Calculated properties

| Formula | Space group | System | Functional | Result | observed |
|---|---|---|---|---|---|
| tetragonal AsCl8B | #111 | - | r²SCAN+D4 | net magnetic moment μ 0.00 μ_B/atom | - |
| tetragonal CrCsAs | #129 | - | r²SCAN+rVV10 | E_form -0.43 eV per atom | - |
| tetragonal CuPtPd2 | #131 | - | r²SCAN | E_form -0.07 eV per atom | - |
| CsTlLuF5 | C2221 | - | GGA-PBE | net magnetic moment μ 0.00 μ_B/atom | - |
| tetragonal MnZnSe2 | #122 | - | r²SCAN+rVV10 | crystal density 4.92 g cm⁻³; formation energy with respect to competing phases 19 meV/atom; cohesive energy Ec 3.50 eV per atom | Zn0.5Mn0.5Se (alloy, wurtzite, P63mc): density = 4.7869 g/cm³ (X-ray density, X-ray diffraction) |
| CsMo(CO3)2 | R-3 | - | r²SCAN | net magnetic moment μ 0.00 μ_B/atom | - |
| tetragonal TlKTe2 | #140 | - | r²SCAN with spin-orbit coupling | r²SCAN spin-splitting energy ΔE at the VBM 0.000 meV; αR (VBM, r2SCAN) 0.00 eV Å; CB-edge spin splitting Δc from r2SCAN 0.000 meV; Rashba coupling strength αR at the bottom of the conduction band in r2SCAN 0.00 eV Å; valley splitting at the valence band maximum (r2SCAN) 0.000 meV | - |
| tetragonal Ga3CuNd | #107 | - | r²SCAN | crystal density 7.54 g cm⁻³; formation energy with respect to competing phases -38 meV/atom; DOS(EF) 0.28 per eV per atom | - |
| B2 YIn | Pm-3m | (100) surface | r²SCAN | γ_surf 1.23 J m-2 | - |
| monoclinic TcNa2O3 | #12 | - | r²SCAN | volume 11.3 Å³ per atom | - |
| Mg3SbN | P63/mmc | - | r²SCAN | E_form -0.60 eV per atom | - |
| hexagonal MnP2O7 | #176 | - | r²SCAN+U | crystal density 3.10 g cm⁻³; formation energy with respect to competing phases 9 meV/atom | - |
| triclinic AuAg2Cl5 | #2 | - | r²SCAN | E_form -0.49 eV per atom | - |
| cubic MoLiO2 | #216 | - | HSEsol | calculated band gap Eg 2.89 eV | - |
| ullmannite-type IrSbSe | P213 | - | r²SCAN | calculated band gap Eg 1.48 eV | - |
| monoclinic PdFeF5 | #14 | - | r²SCAN | crystal density 4.78 g cm⁻³; formation energy with respect to competing phases 34 meV/atom; cohesive energy Ec 3.95 eV per atom | - |
| Ca2FeZrO6 | P21/c | - | r²SCAN+U | E_form -2.90 eV per atom | - |
| PbFeO2 | Imma | - | r²SCAN+U | E_form -1.34 eV per atom | - |
| hexagonal GaAuTi | #187 | - | r²SCAN | volume 16.4 Å³ per atom | - |
| tetragonal MoCoCl5 | #85 | - | r²SCAN+rVV10 | maximum atomic magnetic moment μ_max 2.43 μB; magnetic polarization J 0.00 T | - |
| cubic BeMn3 | #223 | - | r²SCAN | maximum atomic magnetic moment μ_max 2.97 μB; magnetic polarization J 0.00 T; abs(P(EF)) 0.0 %; energy of the lowest non-ferromagnetic order relative to the ferromagnetic state -183.8 meV per magnetic atom | - |
| orthorhombic In2RhSm | #63 | - | r²SCAN | volume 22.2 Å³ per atom | volume = 21.79 Å³/atom (diffraction) |
| tetragonal FeCrYSi2 | #119 | j: 0.6, double counting: fixed, kelvin: 600 | PBEsol+DMFT at 600 K with J = 0.6 eV and a fixed double counting, paramagnetic | Eg (DMFT, paramagnetic) 0.0 eV; max. long-lived local moment mz (DMFT, PM phase) 1.8 μB; largest instantaneous local magnetic moment along one axis from DMFT 2.54 μB | - |
| orthorhombic CdHg2O3 | #40 | - | r²SCAN+rVV10 | bulk modulus 57 GPa | - |
| hexagonal BiPO4 | P3121 | - | r²SCAN | net magnetic moment μ 0.00 μ_B/atom | - |
| IrTeBr | P3m1 | - | HSE | calculated minimum direct band gap 2.26 eV | - |
| Li2Ni3O6 | P-1 | - | r²SCAN+U | maximum atomic magnetic moment μ_max 0.97 μB; magnetic polarization J 0.00 T; energy of the lowest non-ferromagnetic order relative to the ferromagnetic state -7 meV per magnetic atom | - |
| tetragonal MgBa2Cl6 | #87 | - | r²SCAN+rVV10 | E_form -2.73 eV per atom | - |
| tetragonal AlCuPd6 | #123 | - | r²SCAN | crystal density 10.55 g cm⁻³; cohesive energy Ec 4.35 eV per atom; DOS(EF) 0.642 per eV per atom | - |
| cubic BaF2 | Fm-3m | - | HSE | calculated minimum direct band gap 8.87 eV | smallest direct gap = 11.0 eV (fluorite, single crystal, Γ15-Γ1 interband transition, above exciton peak, reflection spectra) |
| hexagonal PtLi | #187 | - | r²SCAN | E_form -0.64 eV per atom | - |
| monoclinic ThLaPSe3 | #7 | - | r²SCAN+rVV10 | volume 24.8 Å³ per atom | - |